DFT results

PBEsol predicts that SiC (P3m1, trigonal) (+1% uniaxial strain along [0001]) (remark: without LO-TO splitting) has a top optical phonon of 905 cm⁻¹. Experimentally, unstrained SiC (3-layer polytype, F-43m) has a highest zone-centre phonon of 795 cm⁻¹ (Raman).
PET-OMAD-S (machine-learned potential) predicts that Ti₂GaB (P6₃/mmc, hexagonal) (remark: without LO-TO splitting) has a top optical phonon of 600 cm⁻¹.
MACE-MPA-0 (machine-learned potential) gives TiFe₂Pd (P4mm, tetragonal) (remark: without LO-TO splitting) a top optical phonon of 221 cm⁻¹.
PET-MAD-S 1.6+D3(BJ) (machine-learned potential) predicts that CaZnAsI (R3m, rhombohedral) (remark: doubtful: it relaxed to a cell whose proportions differ from the given one's by over 8%; without LO-TO splitting) has a top optical phonon of 226 cm⁻¹.
GFN1-xTB (tight binding) gives SiGe (R-3m) (remark: without LO-TO splitting) a top optical phonon of 389 cm⁻¹. Measurements on Si0.5Ge0.5 (diamond-type random alloy, Fd-3m) find a highest zone-centre phonon of 490 cm⁻¹ (film, 300 K, Raman scattering).
PBEsol predicts that CuPt-ordered GaAlAs₂ (remark: without LO-TO splitting) has a top optical phonon of 358 cm⁻¹.
PET-MAD-S 1.6 (machine-learned potential) gives TaSbO5 (Cmcm) (remark: without LO-TO splitting) a top optical phonon of 987 cm⁻¹.
MACE-MPA-0 (machine-learned potential) gives W₆CoPt (P4/mmm, tetragonal) (remark: without LO-TO splitting) a top optical phonon of 126 cm⁻¹.
rigid-ion Morse (force field) predicts that Sr3SnTi2O9 (P4/mmm) (remark: without LO-TO splitting) has a top optical phonon of 785 cm⁻¹.
PBEsol gives CoRh (Cmcm) (remark: not the ground state; without LO-TO splitting) a top optical phonon of 310 cm⁻¹.
PET-MAD-S 1.6 (machine-learned potential) gives Ag₆AlBi (Pmm2, orthorhombic) (remark: without LO-TO splitting) a top optical phonon of 201 cm⁻¹.
PBEsol gives CoCuMo₂ (P4/mmm, tetragonal) (remark: without LO-TO splitting) a top optical phonon of 248 cm⁻¹.
PBEsol predicts that ScZnAlC₂ (P4̄m2, tetragonal) (at 8 GPa) (remark: without LO-TO splitting) has a top optical phonon of 601 cm⁻¹.
PBE predicts that HfSnO4 (Cmmm) (-1.5% uniaxial strain along [010]) (remark: without LO-TO splitting) has a top optical phonon of 756 cm⁻¹.
SevenNet-l3i5 (machine-learned potential) predicts that B2 AlRu (Pm-3m) (remark: without LO-TO splitting) has a top optical phonon of 237 cm⁻¹.
PBEsol predicts that CaMg2Bi2 (P-3m1) (-1.5% uniaxial strain along [11-20]) (remark: without LO-TO splitting) has a top optical phonon of 235 cm⁻¹.
MACE-MPA-0 (machine-learned potential) gives W3Ag (R-3m) (remark: without LO-TO splitting) a top optical phonon of 155 cm⁻¹.
r²SCAN gives ThPdSn (F-43m) (remark: without LO-TO splitting) a top optical phonon of 137 cm⁻¹.
PBE gives beta-GaAlO₃ (+1.2% biaxial strain in the (010) plane) (remark: without LO-TO splitting) a top optical phonon of 740 cm⁻¹.
MACE-MPA-0+D3(BJ) (machine-learned potential) gives CaMgPBr (R3m) (remark: without LO-TO splitting) a top optical phonon of 322 cm⁻¹.
PET-MAD-S 1.6 (machine-learned potential) gives InLiO (P4/mmm, tetragonal) (at 5 GPa) (remark: without LO-TO splitting) a top optical phonon of 374 cm⁻¹.
SevenNet-0 (machine-learned potential) predicts that LiBiO₃ (R3̄c, rhombohedral) (remark: without LO-TO splitting) has a top optical phonon of 573 cm⁻¹.
Stillinger-Weber (force field) predicts that HgZn₃S₂Se₂ (Cm, monoclinic) (remark: without LO-TO splitting) has a top optical phonon of 440 cm⁻¹.
PBEsol predicts that YSi2 (P6/mmm) (+2% biaxial strain in the (0001) plane) (remark: without LO-TO splitting) has a top optical phonon of 372 cm⁻¹.